Calculated properties

Compound; Space group; Method; V/N [Å³ per atom]; experiment
Pb3Sc5; No. 193; rVV10; 24.8; volume 23.90 Å³/atom (diffraction)